DD-RSH-CAM with spin-orbit coupling run on zinc disulfate (ZnS2O7) (space group P21, No. 4) finished: calculated energy gap = 10.31 eV
DD-r2SCANH with spin-orbit coupling run on BiNbO6Si (space group P312, No. 149) finished: calculated energy gap = 3.58 eV
hybrid DFT (HSE06) run on Ba3PdS5 (space group P63/mcm, No. 193) finished: calculated energy gap = 0.00 eV
r2SCANh run on silver tantalate (AgTaO3) (space group R-3c, No. 167) finished: calculated energy gap = 3.17 eV
hybrid DFT (HSE06) run on As2CuGa3Te2 (space group P-4m2, No. 115) finished: calculated energy gap = 0.93 eV
DFT (r2SCAN) run on BaSn5 (space group P6/mmm) finished: calculated energy gap = 0.00 eV; vs measured: band gap 0 eV (hP6-BaSn5 type, a metal, no gap)
DFT (r2SCAN) run on BaGa2Pd3 (space group Imma, No. 74), no spin finished: calculated energy gap = 0.00 eV
PBE0 run on barium sulfite (BaSO3) (space group P21/m, No. 11) finished: calculated energy gap = 6.63 eV
DFT-PBE run on MnSSb (space group P21/c, No. 14) finished: calculated energy gap = 0.00 eV
hybrid DFT (HSE06) run on cubic potassium hexahydridosilicate (space group Fm-3m, No. 225) finished: calculated energy gap = 3.11 eV
DD-r2SCANH with spin-orbit coupling run on NaMgAs (space group P4/nmm) finished: calculated energy gap = 2.29 eV
hybrid DFT (HSE06) run on LiSbSe2 (space group P-3m1, No. 164) finished: calculated energy gap = 1.04 eV
DFT (r2SCAN) run on Al2B2Fe (space group Fmmm, No. 69) finished: calculated energy gap = 0.00 eV
DFT-PBE run on CCeN2W2 (space group C2/m, No. 12) finished: calculated energy gap = 0.00 eV
DFT-PBE run on digallium pentatelluride (Ga2Te5) (space group I4/m, No. 87) finished: calculated energy gap = 0.98 eV; vs measured: Ga2Te5 (I4/m): smallest direct gap 1.36 eV (film, optical absorption corrected for scattering)
DFT (r2SCAN) run on AsAuCs2 (space group Cmcm, No. 63) finished: calculated energy gap = 1.09 eV
G0W0 with spin-orbit coupling run on CaCl6Rb4 (space group R-3c, No. 167) finished: calculated energy gap = 8.26 eV
hybrid DFT (HSE06) run on InLiO6Si2 (space group C2/c, No. 15) finished: calculated energy gap = 5.68 eV
hybrid DFT (HSE06) run on KO2Tl (space group R-3m, No. 166) finished: calculated energy gap = 2.08 eV
r2SCAN+rVV10 run on Br6Rb2Si (space group Fm-3m, No. 225) finished: calculated energy gap = 1.80 eV
r2SCAN+U run on rubidium manganese fluoride (RbMnF3) (space group P63/mmc, No. 194) finished: calculated energy gap = 4.21 eV
r2SCAN+U run on Co2LiO6Te (space group R3, No. 146) finished: calculated energy gap = 2.81 eV
hybrid DFT (HSE06) run on Bi2O2Se (space group Pnma) finished: calculated energy gap = 2.02 eV
DFT (r2SCAN) run on K2BeS2 (space group Ibam) finished: calculated energy gap = 3.84 eV
hybrid DFT (HSE06) run on BrClGe2H6 (space group Cm, No. 8) finished: calculated energy gap = 5.60 eV
DFT (r2SCAN) run on CaCoNi2B2 (space group P6/mmm) finished: calculated energy gap = 0.00 eV
hybrid DFT (HSE06) run on AuCsO8Se2 (space group C2/m, No. 12) finished: calculated energy gap = 3.19 eV
DFT (r2SCAN) run on PaIr2Ga (space group Pmma) finished: calculated energy gap = 0.00 eV
r2SCAN+rVV10 run on CsAgBr2 (space group I-4m2) finished: calculated energy gap = 2.91 eV
hybrid DFT (HSE06) run on wolframite-type scandium tantalate (space group P2/c, No. 13) finished: calculated energy gap = 5.83 eV
DFT (r2SCAN) run on C2MoW (space group Pmm2, No. 25) finished: calculated energy gap = 0.00 eV; vs measured: C2MoW (hexagonal, P-6m2): band gap 0 eV (a metal, no gap)
r2SCAN+rVV10 run on BrI2Pd (space group C2/m, No. 12) finished: calculated energy gap = 0.00 eV